First-principles data

When hcp gadolinium is calculated with revPBE+D3, the lattice parameter a is 3.517 Å and the cell parameter along the c axis is 5.637 Å. Experimentally, Gd (P63/mmc) has a = 3.636, c = 5.782 Å (hcp).
When lead hafnate (PbHfO$_{3}$) (No. 55) is calculated with vdW-DF-cx, the mean atomic volume is 13.9 Å3/atom. As measured, it has a volume of 14.10 Å³/atom (100 K, diffraction).